Computed values

| Formula | Space group | Functional | Remark | Volume [Å³ per atom] | experiment |
|---|---|---|---|---|---|
| C40 NbSi₂ | - | r2SCAN | - | 15 | volume 14.60 Å³/atom (diffraction) |
| cuprite Cu₂O | - | MACE-MPA-0 (machine-learned potential) | - | 13 | volume 12.97 Å³/atom (diffraction) |
| 3R-MoSe₂ | R3m, no. 160 | LDA | - | 20 | - |
| BaSr₂Ti₃O₉ | P3̄m1, no. 164 | rigid-ion Morse (force field) | - | 12 | - |
| ZrSiS | P4/nmm | PET-OMat-S+D3(BJ) (machine-learned potential) | - | 17 | volume 16.95 Å³/atom (diffraction) |
| Sb₂Te₃ | R3̄m, no. 166 | PET-MAD-S 1.6+D3(BJ) (machine-learned potential) | - | 33 | volume 31.97 Å³/atom (302 K, diffraction) |
| In5AlP6 | Pmm2 | PBEsol | - | 24 | - |
| cubic CsPbBr₃ | Pm3̄m, no. 221 | MACE-MPA-0 (machine-learned potential) | - | 43 | volume 40.45 Å³/atom (diffraction) |
| R8 Si | R-3 | PET-OMat-S (machine-learned potential) | - | 18 | Si (Fd-3m): volume 20.02 Å³/atom (diffraction) |
| Ga₄SbAs₂P | P4̄2m, no. 111 | PET-OMat-S (machine-learned potential) | - | 25 | - |
| MoWO₄ | Pc, no. 7 | PET-OMAD-S (machine-learned potential) | - | 11 | - |
| Li₆MnCl₈ | Fm3̄m, no. 225 | MACE-MPA-0 (machine-learned potential) | - | 19 | - |
| GeSi3O8 | Immm | LDA | - | 8 | - |
| CaPbTi₂O₆ | Pmm2, no. 25 | SevenNet-0 (machine-learned potential) | - | 14 | - |
| CoNi₄Al₂Si₃ | Amm2, no. 38 | MACE-MPA-0 (machine-learned potential) | - | 11 | - |
| TaWCO | P3m1, no. 156 | PBE | - | 13 | - |
| HfTiN₂ | P4/nmm, no. 129 | PBE | - | 11 | - |
| TiAl₂ | Cmmm, no. 65 | PBEsol | - | 16 | volume 16.09 Å³/atom (diffraction) |
| Sb₂MnFeO₆ | R3, no. 146 | PBEsol | not the ground state | 12 | - |
| SrAl₄ | I4/mmm, no. 139 | PBE | - | 22 | - |
| Ti₃VCo₈Sn₄ | Pm3̄m, no. 221 | MACE-MPA-0 (machine-learned potential) | - | 14 | - |
| Sr₂Ca₂SiGe | Pmn2₁, no. 31 | PET-MAD-S 1.6 (machine-learned potential) | - | 30 | - |
| Au₄N₃Br₃ | C2, no. 5 | PBE | - | 21 | - |
| Ge₂BiSbTe₅ | Cm, no. 8 | MACE-MPA-0 (machine-learned potential) | - | 33 | - |